crystal	space group	case	expt.	method	remark	volume [Å³/atom]
AlN	Fm-3m	-1% uniaxial strain along [110]	unstrained AlN (P63mc): volume = 10.43 Å³/atom (diffraction)	HSE06 hybrid DFT	-	8
NiAl4	I4/m	-2.4% biaxial strain in the (001) plane	-	DFT (PBEsol)	-	14
W3Si2	P4/mbm	+2% biaxial strain in the (001) plane	-	HISS+SOC	-	14
FePdSe4	C2/m	spins parallel	-	DFT-LDA	-	18
AuSe2Br6	P-1	at 3 GPa	-	rev-vdW-DF2	-	27
Al2Se3S2	Cm	-2% uniaxial strain along [010]	-	r2SCAN meta-GGA	-	24
Pd2Yb	Fd-3m	-	-	r2SCAN meta-GGA	doubtful: two programs disagree under PBEsol	18
Ta3HfBe8	Fmmm	-	-	r2SCAN meta-GGA	-	12